MgCd$_3$F$_8$ [No. 221] was studied in PBEsol, where its ρ equals 5.757 g/cc, its average distance from each atom to its closest neighbor equals 2.231 angstrom, its lattice parameter a equals 5.291 angstrom, its mean nearest-neighbour (NN) distance of cadmium for a coordination number of 8 equals 2.323 angstrom and its mean nearest-neighbour (NN) distance of magnesium for a coordination number of 8 equals 2.200 angstrom.
Within PBEsol, HfZrTi$_4$V$_2$Si$_8$ [No. 65] is found to have a ρ of 5.628 g/cc, an average distance from each atom to its closest neighbor of 2.568 angstrom, a lattice parameter a of 7.174 angstrom, a lattice parameter b of 8.583 angstrom, a cell length c of 7.550 angstrom and a mean nearest-neighbour (NN) distance of zirconium for a coordination number of 12 of 2.803 angstrom.
Within PBEsol, HfZr$_3$C$_4$ [No. 221] is found to have a ρ of 8.236 g/cc, an average distance from each atom to its closest neighbor of 2.327 angstrom, a lattice parameter a of 4.655 angstrom, a mean nearest-neighbour (NN) distance of zirconium for a coordination number of 6 of 2.327 angstrom and a mean nearest-neighbour (NN) distance of hafnium for a coordination number of 6 of 2.327 angstrom.
Na$_2$ZrMoO$_6$ [No. 146] was studied in PBE, where its ρ equals 4.371 g/cc, its average distance from each atom to its closest neighbor equals 2.034 angstrom, its lattice parameter a equals 5.576 angstrom, its cell length c equals 13.93 angstrom and its mean nearest-neighbour (NN) distance of sodium for a coordination number of 3 equals 2.437 angstrom.
Within PBEsol, scandium orthoaluminate [No. 12] is found to have a ρ of 3.551 g/cc, an average distance from each atom to its closest neighbor of 1.829 angstrom, a lattice parameter a of 12.60 angstrom, a lattice parameter b of 3.116 angstrom, a cell length c of 5.839 angstrom and a conventional unit cell angle β of 101.8 deg. As measured, ScAlO3 (perovskite, Pnma) has a density of 4.28 g/cm³.
Within LDA, BaSnGe$_2$ [No. 63] is found to have a ρ of 6.412 g/cc, an average distance from each atom to its closest neighbor of 2.825 angstrom, a lattice parameter a of 6.915 angstrom, a lattice parameter b of 11.56 angstrom, a cell length c of 5.199 angstrom and a mean nearest-neighbour (NN) distance of tin for a coordination number of 10 of 3.158 angstrom.
Within PBEsol, CaAlBSnO6 [R3] is found to have a ρ of 4.113 g/cc, an average distance from each atom to its closest neighbor of 1.682 angstrom, a lattice parameter a of 5.054 angstrom, a cell length c of 16.02 angstrom, a mean nearest-neighbour (NN) distance of boron for a coordination number of 3 of 1.414 angstrom and a mean nearest-neighbour (NN) distance of aluminum for a coordination number of 3 of 1.731 angstrom.
Within PBE, Na3AgTa2Sb2O12 [R3] is found to have a ρ of 6.673 g/cc, an average distance from each atom to its closest neighbor of 2.077 angstrom, a lattice parameter a of 5.537 angstrom, a cell length c of 27.39 angstrom, a mean nearest-neighbour (NN) distance of silver for a coordination number of 3 of 2.399 angstrom and a mean nearest-neighbour (NN) distance of sodium for a coordination number of 3 of 2.398 angstrom.
Al2InGa3P6 [Cm] was studied in PBEsol, where its ρ equals 3.713 g/cc, its average distance from each atom to its closest neighbor equals 2.368 angstrom, its lattice parameter a equals 12.94 angstrom, its lattice parameter b equals 3.900 angstrom, its cell length c equals 11.05 angstrom and its conventional unit cell angle β equals 115.2 deg.
TaAsO$_5$ [No. 129] was studied in PBE, where its ρ equals 6.007 g/cc, its lattice parameter a equals 6.827 angstrom and its mean nearest-neighbour (NN) distance of tantalum for a coordination number of 5 equals 1.976 angstrom.
indium orthovanadate [No. 63] was studied in LDA, where its ρ equals 4.899 g/cc, its average distance from each atom to its closest neighbor equals 1.755 angstrom, its lattice parameter a equals 5.673 angstrom, its lattice parameter b equals 8.387 angstrom, its cell length c equals 6.546 angstrom and its mean nearest-neighbour (NN) distance of indium for a coordination number of 6 equals 2.136 angstrom. As measured, it has a = 5.733, b = 8.501, c = 6.559 Å (powder XRD, on the paper's own axes). As measured, InVO4 (phase not stated) has a density of 4.61 g/cm³ (crystalline phase).
NiPt$_3$Pd$_2$Au$_2$ [No. 42] was studied in PBE, where its ρ equals 16.57 g/cc, its average distance from each atom to its closest neighbor equals 2.739 angstrom, its lattice parameter a equals 5.535 angstrom, its lattice parameter b equals 9.395 angstrom, its cell length c equals 9.638 angstrom and its mean nearest-neighbour (NN) distance of platinum for a coordination number of 12 equals 2.813 angstrom.
Within r2SCAN, In$_2$Ga$_2$P$_2$SbAs [No. 6] is found to have a ρ of 5.088 g/cc, an average distance from each atom to its closest neighbor of 2.462 angstrom, a lattice parameter a of 6.816 angstrom, a lattice parameter b of 4.165 angstrom, a cell length c of 7.216 angstrom and a conventional unit cell angle β of 90.18 deg.
Within PBE, In$_3$AlN$_4$ [No. 6] is found to have a ρ of 6.104 g/cc, an average distance from each atom to its closest neighbor of 2.055 angstrom, a lattice parameter a of 6.940 angstrom, a lattice parameter b of 3.441 angstrom, a cell length c of 10.33 angstrom and a conventional unit cell angle β of 109.5 deg.
Al4AsP3 [P-43m] was studied in PBE, where its ρ equals 2.663 g/cc, its average distance from each atom to its closest neighbor equals 2.401 angstrom, its lattice parameter a equals 5.561 angstrom, its mean nearest-neighbour (NN) distance of phosphorus for a coordination number of 4 equals 2.394 angstrom and its mean nearest-neighbour (NN) distance of arsenic for a coordination number of 4 equals 2.451 angstrom.
Within PBE, InAlP$_2$ [No. 8] is found to have a ρ of 3.599 g/cc, an average distance from each atom to its closest neighbor of 2.427 angstrom and a mean nearest-neighbour (NN) distance of indium for a coordination number of 4 of 2.539 angstrom.
K$_2$NaAlAsP [No. 46] was studied in PBE, where its ρ equals 2.408 g/cc, its average distance from each atom to its closest neighbor equals 2.830 angstrom, its lattice parameter a equals 6.415 angstrom, its lattice parameter b equals 14.92 angstrom, its cell length c equals 6.748 angstrom and its mean nearest-neighbour (NN) distance of arsenic for a coordination number of 2 equals 2.566 angstrom.
Sc$_2$InGaO$_6$ [No. 146] was studied in PBE, where its ρ equals 5.196 g/cc, its average distance from each atom to its closest neighbor equals 2.043 angstrom, its lattice parameter a equals 5.345 angstrom, its cell length c equals 14.35 angstrom, its mean nearest-neighbour (NN) distance of indium for a coordination number of 6 equals 2.224 angstrom and its mean nearest-neighbour (NN) distance of gallium for a coordination number of 6 equals 2.057 angstrom.
HfZrGeSiO$_8$ [No. 82] was studied in PBEsol, where its ρ equals 6.896 g/cc, its average distance from each atom to its closest neighbor equals 1.788 angstrom, its lattice parameter a equals 4.792 angstrom, its cell length c equals 10.46 angstrom, its mean nearest-neighbour (NN) distance of zirconium for a coordination number of 8 equals 2.201 angstrom and its mean nearest-neighbour (NN) distance of hafnium for a coordination number of 8 equals 2.176 angstrom.
Sn$_2$Pb$_2$SeS$_3$ [No. 123] was studied in PBE, where its ρ equals 6.412 g/cc, its average distance from each atom to its closest neighbor equals 2.987 angstrom, its lattice parameter a equals 5.987 angstrom, its cell length c equals 5.974 angstrom, its mean nearest-neighbour (NN) distance of lead for a coordination number of 6 equals 2.991 angstrom and its mean nearest-neighbour (NN) distance of tin for a coordination number of 6 equals 2.991 angstrom.
Within PBEsol, AgAu$_3$Hg$_4$Te$_4$I$_4$ [No. 6] is found to have a ρ of 8.046 g/cc, an average distance from each atom to its closest neighbor of 2.719 angstrom, a lattice parameter a of 10.01 angstrom, a lattice parameter b of 4.847 angstrom, a cell length c of 10.72 angstrom and a conventional unit cell angle β of 90.35 deg.
hafnon (hafnium orthosilicate) was studied in r2SCAN (remark: doubtful), where its ρ equals 6.947 g/cc. When it is measured, the density is 6.97 g/cm³ (hafnon (zircon type)).
Within PBE, Li$_3$Al$_2$GaO$_6$ [No. 12] is found to have a ρ of 3.881 g/cc, an average distance from each atom to its closest neighbor of 1.983 angstrom, a lattice parameter a of 4.967 angstrom, a lattice parameter b of 8.602 angstrom, a cell length c of 5.094 angstrom and a conventional unit cell angle β of 109.0 deg.
Within PBEsol, Ba$_2$TeS [No. 123] is found to have a ρ of 4.852 g/cc, an average distance from each atom to its closest neighbor of 3.336 angstrom, a mean nearest-neighbour (NN) distance of sulfur for a coordination number of 6 of 3.337 angstrom and a mean nearest-neighbour (NN) distance of tellurium for a coordination number of 6 of 3.337 angstrom.